First-principles data

Within HSE06 hybrid DFT, monoclinic Cu2CoCrO4 in C2/m ((001) in-plane biaxial strain of +2.4%, no out-of-plane cell relaxation) is found to have a magnetic moment of 0.00 Bohr magnetons per atom.
Within HSE06 hybrid DFT, cubic TiFeCoSi in F-43m (constrained to the CrFeCoSi lattice) is found to have a magnetic moment of 0.25 Bohr magnetons per atom. Measurements on unstrained TiFeCoSi (F-43m) find a saturation moment per atom of 0.3108 μB (magnetometry).
Within optPBE-vdW, rhombohedral NaFePb2O6 in R3 is found to have a magnetic moment of 0.17 Bohr magnetons per atom.
Within DFT-LDA, hexagonal CaNi3Zn2 in P6/mmm (constrained to the CaNi3Al2 lattice) is found to have a magnetic moment of 0.00 Bohr magnetons per atom.
monoclinic NiP2O6 in C2/m was studied in LC-ωPBE, where its magnetic moment equals 0.22 Bohr magnetons per atom.
Within r2SCAN meta-GGA, rhombohedral ZnMn4S2Te3 in R3m is found to have a magnetic moment of 2.00 Bohr magnetons per atom.
Within r2SCAN meta-GGA, Ni5Ag in Cmmm (on the lattice of Ni5In) is found to have a magnetic moment of 0.58 Bohr magnetons per atom.
trigonal HfMn2O6 in P-31m was studied in LDA (VWN) (remark: not the ground state), where its magnetic moment equals 0.67 Bohr magnetons per atom.
Within HSE06 hybrid DFT, monoclinic Zr3Ir6FeCo2 in C2/m (remark: not the ground state; doubtful: the cell isn't fully relaxed) is found to have a magnetic moment of 0.76 Bohr magnetons per atom.
Within MS-B86bl, cubic Ba2IrZnO6 in Fm-3m (at p = 3 GPa) (remark: not the ground state) is found to have a magnetic moment of 0.30 Bohr magnetons per atom.
Within RS-DDH, Fr2Mn2BrCl5 in Amm2 (+0.8% uniaxial strain along [100]) (remark: not the ground state) is found to have a magnetic moment of 1.00 Bohr magnetons per atom.
Within WC, L10 FePt in P4/mmm is found to have a magnetic moment of 1.59 Bohr magnetons per atom. Measurements on it find a net moment of 1.7 μB/atom.
BaIrAsO6 in P312 was studied in DFT-LDA, where its magnetic moment equals 0.22 Bohr magnetons per atom.
Within optB88-vdW+U, NiGa2S4 in C2/m (-4.5% uniaxial strain along [010]) is found to have a magnetic moment of 0.00 Bohr magnetons per atom.
Within PBEsol+SOC, cubic Mn6InGaC2 in Fm-3m is found to have a magnetic moment of 1.56 Bohr magnetons per atom.
monoclinic Mn2ReFeB4 in Pm was studied in DFT (PBEsol), where its magnetic moment equals 0.68 Bohr magnetons per atom.